Simulation summary

compound, symmetry, case, theory, remark, result, experiment
NiAu4In intermetallic, "P4/mmm, tetragonal", -, LDA, doubtful, density of states within about 0.2 eV of the Fermi energy 0.445 states/eV per atom, -
HfVS2Se2, C2/m, -, PBEsol+SOC, -, density of states within about 0.2 eV of the Fermi energy 0.483 states/eV per atom; largest local spin magnetic moment μ_spin 1.121 μB; magnitude of the largest atomic orbital magnetic moment 0.022 μB, -
SnCd3Se2Te2, "R3m, rhombohedral", fixed SnGe3Se2Te2 cell, HSE06, -, density of states within about 0.2 eV of the Fermi energy 0.119 states/eV per atom, -
Sc2AgGa intermetallic, "P4/mmm, tetragonal", -, HSE06, -, density of states within about 0.2 eV of the Fermi energy 0.569 states/eV per atom, -
ScAgZn2 intermetallic, "F-43m, cubic", -, HSE06, -, density of states within about 0.2 eV of the Fermi energy 0.351 states/eV per atom; mean Fermi velocity ⟨vF⟩ 7.120 10⁵ m/s; shear modulus (VRH average) 30.06 GPa; Young's modulus E in the Hill approximation 80.76 GPa; elastic stiffness c11 103.2 GPa; elastic stiffness c12 77.37 GPa, -
Ba2V2Se2OF2, I4/mmm, +1.5% uniaxial strain along [100], AM05, not the ground state, density of states within about 0.2 eV of the Fermi energy 0.530 states/eV per atom; near-EF spin polarization 25.12 %; largest local spin magnetic moment μ_spin 1.410 μB, -
SrPtGe3, I4mm, -, r2SCAN+SOC, -, density of states within about 0.2 eV of the Fermi energy 0.305 states/eV per atom, -
VPd2Al intermetallic, "Fm-3m, cubic", -, SCAN+rVV10, not the ground state, density of states within about 0.2 eV of the Fermi energy 0.666 states/eV per atom; mean Fermi velocity ⟨vF⟩ 4.292 10⁵ m/s; near-EF spin polarization 32.21 %; largest local spin magnetic moment μ_spin 1.926 μB, -
rhodium copper silicide Rh2CuSi, "Fm-3m, cubic", -, r2SCAN-L, -, density of states within about 0.2 eV of the Fermi energy 0.388 states/eV per atom; mean Fermi velocity ⟨vF⟩ 5.168 10⁵ m/s, -
MgScZr intermetallic, "P3m1, trigonal", -, HSE12, -, density of states within about 0.2 eV of the Fermi energy 0.620 states/eV per atom; shear modulus (VRH average) 39.33 GPa; Young's modulus E in the Hill approximation 96.76 GPa; elastic stiffness c11 123.1 GPa; elastic stiffness c12 41.65 GPa; elastic stiffness c13 15.33 GPa, -
NbO (niobium monoxide), "Pm-3m, cubic", +1% [111] uniaxial strain, LAK, -, density of states within about 0.2 eV of the Fermi energy 0.334 states/eV per atom; strain energy per atom 1.051 meV/atom; uniaxial normal stress (compression negative) 2.861 GPa, -
Zr2N2Te, P63/mmc, at 10 GPa, WC, -, density of states within about 0.2 eV of the Fermi energy 0.095 states/eV per atom, -
fluorite-type lanthanum dihydride, "Fm-3m, cubic", biaxially strained by +3% in the (110) plane, PBEsol, -, "density of states within about 0.2 eV of the Fermi energy 0.334 states/eV per atom; mean Fermi velocity ⟨vF⟩ 4.890 10⁵ m/s; direction-averaged Drude plasma frequency 3.814 eV; directionally averaged resistivity–mean free path product 17.29 10⁻¹⁶ Ω m²; strain energy per atom 10.83 meV/atom; average in-plane normal stress (+ tensile, − compressive) 3.801 GPa", "LaH2 (Fm-3m): plasma energy = 3.88 eV (film, ellipsometry)"
ScTaAg8 intermetallic, "P4/m, tetragonal", -, r2SCAN, -, density of states within about 0.2 eV of the Fermi energy 0.319 states/eV per atom, -
Zr2RuN3, P-3m1, -, LDA, -, density of states within about 0.2 eV of the Fermi energy 0.315 states/eV per atom, -
W2IrCo, I4/mmm, -, HSE06, -, density of states within about 0.2 eV of the Fermi energy 0.332 states/eV per atom; mean Fermi velocity ⟨vF⟩ 8.716 10⁵ m/s; shear modulus (VRH average) 181.3 GPa; Young's modulus E in the Hill approximation 462.0 GPa; elastic stiffness c11 485.2 GPa; elastic stiffness c12 321.9 GPa, -
PdNi2Al intermetallic, "P4/mmm, tetragonal", -1.5% [001] uniaxial strain, PBEsol, -, density of states within about 0.2 eV of the Fermi energy 0.886 states/eV per atom; mean Fermi velocity ⟨vF⟩ 2.633 10⁵ m/s; near-EF spin polarization -36.84 %; largest local spin magnetic moment μ_spin 0.297 μB; strain energy per atom 1.305 meV/atom; uniaxial normal stress (compression negative) -2.097 GPa, -
NbTi3Sb2P2, "P3m1, trigonal", "under uniaxial strain of +3% in the [0001] direction, other dimensions fixed", PBEsol, -, density of states within about 0.2 eV of the Fermi energy 0.450 states/eV per atom; strain energy per atom 9.713 meV/atom; uniaxial normal stress (compression negative) 5.650 GPa, -
hafnium ruthenium nitride HfRuN2, "Pmma, orthorhombic", -, PBEsol, -, density of states within about 0.2 eV of the Fermi energy 0.511 states/eV per atom, -
Y2NiMg intermetallic, "P4/mmm, tetragonal", fixed Y2NiZn cell, LDA, -, density of states within about 0.2 eV of the Fermi energy 0.701 states/eV per atom, -
zirconium tantalum titanium silicide ZrTaTiSi6, "P2, monoclinic", -, BLYP, -, density of states within about 0.2 eV of the Fermi energy 0.338 states/eV per atom, -
Pt3InSb, P-6m2, on the lattice of Ni3InSb, WC, -, density of states within about 0.2 eV of the Fermi energy 0.316 states/eV per atom, -
Zr3MoPt2 intermetallic, "P4/mmm, tetragonal", -, mBEEF, -, density of states within about 0.2 eV of the Fermi energy 0.805 states/eV per atom, -
titanium tin tantalum selenide TiSnTaSe6, "P3m1, trigonal", biaxially strained by -1% in the (10-10) plane, r2SCAN+D3(BJ), -, "density of states within about 0.2 eV of the Fermi energy 0.323 states/eV per atom; strain energy per atom 1.279 meV/atom; average in-plane normal stress (+ tensile, − compressive) -0.891 GPa", -
NiAuPb2 intermetallic, "P-3m1, trigonal", biaxially strained by -3.6% in the (10-10) plane, SCAN, -, density of states within about 0.2 eV of the Fermi energy 0.463 states/eV per atom; mean Fermi velocity ⟨vF⟩ 8.181 10⁵ m/s, -
LaLu2In, P4/mmm, -, HSE12s, -, density of states within about 0.2 eV of the Fermi energy 0.800 states/eV per atom; mean Fermi velocity ⟨vF⟩ 3.256 10⁵ m/s, -
WRuAl2, Cmcm, -, r2SCAN, -, density of states within about 0.2 eV of the Fermi energy 0.737 states/eV per atom, -
Nb4Ni, C2/m, -, LDA, -, density of states within about 0.2 eV of the Fermi energy 0.969 states/eV per atom, -
Mg3Pd2Cu, P4/mmm, -, vdW-DF2, -, density of states within about 0.2 eV of the Fermi energy 0.380 states/eV per atom, -
W5Mo4 intermetallic, "I4/mmm, tetragonal", 10 GPa, r2SCAN, -, density of states within about 0.2 eV of the Fermi energy 0.451 states/eV per atom, -
MnFe2Al, Fm-3m, on the lattice of MnFe2Ga, r2SCAN, -, density of states within about 0.2 eV of the Fermi energy 0.912 states/eV per atom; mean Fermi velocity ⟨vF⟩ 2.657 10⁵ m/s; near-EF spin polarization -46.15 %; largest local spin magnetic moment μ_spin 2.715 μB, -
Tl3H2F, "I4/mmm, tetragonal", fixed K3H2F cell, rVV10, -, density of states within about 0.2 eV of the Fermi energy 0.115 states/eV per atom, -